Crystal, Space group, Case, Theory, Result, experiment
YTiTa2O8, "P2, #3", -, r²SCAN, onset of strong absorption (10 per μm) 4.445 eV; reflectance at 589 nm 14.66 %; refractive index at 589 nm 2.225; extinction coefficient at 589 nm 0.165; refractive index at 193 nm 2.369; extinction coefficient at 193 nm 1.308, -
La2PbHfO6, R3, -, r2SCANh, onset of strong absorption (10 per μm) 4.300 eV; reflectance at 589 nm 13.79 %; refractive index at 589 nm 2.182; extinction coefficient at 589 nm 0.000; refractive index at 193 nm 2.841; extinction coefficient at 193 nm 0.953, -
zircon-type lutetium orthophosphate, "I41/amd, #141", -, N12, onset of strong absorption (10 per μm) 7.035 eV; reflectance at 589 nm 8.619 %; refractive index at 589 nm 1.831; extinction coefficient at 589 nm 0.000; refractive index at 193 nm 2.190; extinction coefficient at 193 nm 0.000, "refractive index = 1.675 (at 589 nm, in the basal plane)"
Mg3CrO6, R3, -, OFR2, onset of strong absorption (10 per μm) 1.032 eV; reflectance at 589 nm 45.87 %; refractive index at 589 nm 2.385; extinction coefficient at 589 nm 2.483; refractive index at 193 nm 1.407; extinction coefficient at 193 nm 0.801, -
AgCuBi2O2S2, "P-4m2, #115", -, HSE06+D3(BJ), onset of strong absorption (10 per μm) 2.660 eV; reflectance at 589 nm 28.95 %; refractive index at 589 nm 3.325; extinction coefficient at 589 nm 0.122; refractive index at 193 nm 2.496; extinction coefficient at 193 nm 1.952, -
C4O6, "P21/c, #14", -, HSE06+D3(BJ), onset of strong absorption (10 per μm) 5.282 eV; reflectance at 589 nm 6.979 %; refractive index at 589 nm 1.718; extinction coefficient at 589 nm 0.000; refractive index at 193 nm 1.737; extinction coefficient at 193 nm 0.028, -
Hg3PbS2Se2, "Cmm2, #35", -, r²SCAN, onset of strong absorption (10 per μm) 1.746 eV; reflectance at 589 nm 33.96 %; refractive index at 589 nm 3.502; refractive index at 193 nm 1.635; extinction coefficient at 193 nm 1.361, -
RbAlS2, "P42/m, #84", -, HSE06, onset of strong absorption (10 per μm) 5.490 eV; reflectance at 589 nm 6.775 %; refractive index at 589 nm 1.704; extinction coefficient at 589 nm 0.000; refractive index at 193 nm 2.309; extinction coefficient at 193 nm 0.425, -
HfZrPtS3Se3, "Cm, #8", -, r²SCAN, onset of strong absorption (10 per μm) 1.542 eV; reflectance at 589 nm 40.00 %; refractive index at 589 nm 4.008; refractive index at 193 nm 1.967; extinction coefficient at 193 nm 1.755, -
PNbO4, "C2/c, #15", -, TASK, onset of strong absorption (10 per μm) 3.540 eV; reflectance at 589 nm 13.08 %; refractive index at 589 nm 2.133; extinction coefficient at 589 nm 0.000; refractive index at 193 nm 2.062; extinction coefficient at 193 nm 0.978, -
ZnGaNO, "Pca21, #29", -, AM05, onset of strong absorption (10 per μm) 3.158 eV; refractive index at 589 nm 2.299; refractive index at 193 nm 2.306; extinction coefficient at 193 nm 0.969, -
CS2 (carbon disulphide), "Cmce, #64", -2.4% biaxial strain in the (001) plane, rVV10, onset of strong absorption (10 per μm) 2.893 eV; reflectance at 589 nm 21.84 %; refractive index at 589 nm 2.755; extinction coefficient at 589 nm 0.000; refractive index at 193 nm 1.746; extinction coefficient at 193 nm 0.246, -
chalcopyrite cadmium tin arsenide, -, "+1.5% biaxial strain in the (110) plane, other dimensions held", mTASK, onset of strong absorption (10 per μm) 1.740 eV; reflectance at 589 nm 37.09 %; refractive index at 589 nm 3.791; extinction coefficient at 589 nm 1.072; refractive index at 193 nm 1.643; extinction coefficient at 193 nm 2.222, unstrained CdSnAs2 (I-42d): refractive index = 3.7 (experimental value quoted from a compilation)
tetragonal SrSnO3, I4/mcm, at 6 GPa, r²SCAN, onset of strong absorption (10 per μm) 4.492 eV; reflectance at 589 nm 10.89 %; refractive index at 589 nm 1.985; extinction coefficient at 589 nm 0.000; refractive index at 193 nm 2.274; extinction coefficient at 193 nm 0.271, -
ordered AlAs0.75Sb0.25, "I-42m, #121", -, r²SCAN, onset of strong absorption (10 per μm) 2.860 eV; reflectance at 589 nm 29.69 %; refractive index at 589 nm 3.394; extinction coefficient at 589 nm 0.033; refractive index at 193 nm 1.241; extinction coefficient at 193 nm 2.649, -
BeHg2Te3, "Cmc21, #36", -, TASK, onset of strong absorption (10 per μm) 2.205 eV; reflectance at 589 nm 32.48 %; refractive index at 589 nm 3.612; extinction coefficient at 589 nm 0.356; refractive index at 193 nm 2.496; extinction coefficient at 193 nm 1.829, -